Computed values

| Formula | Symmetry | System | observed | Theory | Mean atomic volume [Å3/atom] |
|---|---|---|---|---|---|
| trigonal ordered ZnS$_{0.75}$Se$_{0.25}$ | P3m1, trigonal | - | - | RPBE | 21.8 |
| wurtzite InP | - | - | InP (F-43m): volume 25.03 Å³/atom (diffraction) | revPBE | 27.1 |
| tetragonal AlRu$_{2}$Mn | I4/mmm, tetragonal | biaxially strained by -3% in the (001) plane | - | PET-OMat-S (machine-learned potential) | 12.9 |
| TiSiO4 | I-4 | - | - | PBEsol | 20.6 |
| Ag2PbSnTe4 | I-4 | +1.6% biaxial strain in the (001) plane | - | PBE | 38.8 |
| monoclinic MoHfTi$_{2}$C$_{4}$ | P2/m, monoclinic | - | - | PET-OMat-S (machine-learned potential) | 10.7 |
| TiMo4 | R-3m | at 2 GPa | - | r2SCAN | 16.0 |
| CuAu-type In$_{0.5}$Ga$_{0.5}$P | - | - | - | LDA | 22.2 |
| orthorhombic SnSi$_{2}$Ge$_{3}$ | Imm2, orthorhombic | biaxially strained by +1.2% in the (001) plane | - | MACE-MPA-0 (machine-learned potential) | 24.1 |
| CuMg | Pm-3m | - | - | AM05 | 15.2 |
| rhombohedral ordered Si$_{0.5}$Ge$_{0.5}$ | R$\bar{3}$m, rhombohedral | - | - | LDA | 20.9 |
| cubic SbTe | Fm$\bar{3}$m, cubic | initially in the B1 phase | - | PBE+D3(BJ) | 30.3 |
| rhombohedral ordered Sr$_{0.5}$Ca$_{0.5}$S$_{0.5}$Te$_{0.5}$ | R3m, rhombohedral | - | - | MACE-MPA-0 (machine-learned potential) | 30.2 |
| InTi$_{2}$N MAX phase | - | +1.5% uniaxial deformation along [0001] | - | PET-OMAD-S (machine-learned potential) | 14.1 |
| tetragonal Tl$_{2}$SbBi | P4/mmm, tetragonal | -2% uniaxial deformation along [001] | - | LDA | 28.5 |
| tetragonal NbTiSr$_{2}$O$_{6}$ | P4/mmm, tetragonal | at 8 GPa | - | PBE | 12.3 |
| rhombohedral Sb$_{2}$S$_{3}$ | R$\bar{3}$m, rhombohedral | - | Sb2S3 (Pnma): volume 24.37 Å³/atom (diffraction) | PBE+D3(BJ) | 23.6 |
| tetragonal InTe | I4/mcm | - | InTe (Fm-3m): volume 29.22 Å³/atom (diffraction) | PET-OMAD-S (machine-learned potential) | 30.6 |
| monoclinic CuGaSiO₄ | Cc | +1.5% (001) biaxial strain | - | PBE | 12.1 |
| In7N2P3As2 | Cm | -1.5% biaxial strain in the (010) plane | - | MACE-MPA-0+D3(BJ) (machine-learned potential) | 22.7 |
| In2GaAlN4 | P3m1 | - | - | MACE-MPA-0 (machine-learned potential) | 13.6 |
| tetragonal ordered Sn$_{0.0625}$Ge$_{0.0625}$Si$_{0.875}$ | P$\bar{4}$m2, tetragonal | - | - | PET-OMat-S (machine-learned potential) | 21.4 |
| SiC | P3m1 | +0.75% biaxial strain in the (0001) plane | unstrained SiC (R3m): volume 10.33 Å³/atom (diffraction) | PBEsol | 10.5 |
| hexagonal SnAuSm | P6$_{3}$mc, hexagonal | - | - | PBEsol | 24.0 |
| α-SnO | - | - | volume 17.46 Å³/atom (diffraction) | PBE+D3 | 18.6 |
| cubic BiCoTi | F$\bar{4}$3m, cubic | - | - | PET-OMat-S (machine-learned potential) | 18.3 |
| InGa2AlO6 | Cm | - | - | MACE-MPA-0+D3(BJ) (machine-learned potential) | 11.5 |
| TaSi2 | I4/mmm | - | TaSi2 (P6422): volume 14.47 Å³/atom (diffraction) | PET-OMAD-S (machine-learned potential) | 14.4 |
| Ge3Si2 | R-3m | +2.4% biaxial strain in the (0001) plane | - | Tersoff (force field) | 22.4 |
| NaCl-type NaBr | - | at 1.5 GPa | NaBr (Fm-3m) at ambient pressure: volume 26.65 Å³/atom (305 K, diffraction) | r2SCAN | 24.6 |
| Ca2BiCl | P3m1 | - | - | LDA | 32.8 |
| α-GaLiO$_{2}$ | - | - | GaLiO2 (Pna21): volume 10.75 Å³/atom (diffraction) | MACE-MPA-0 (machine-learned potential) | 9.1 |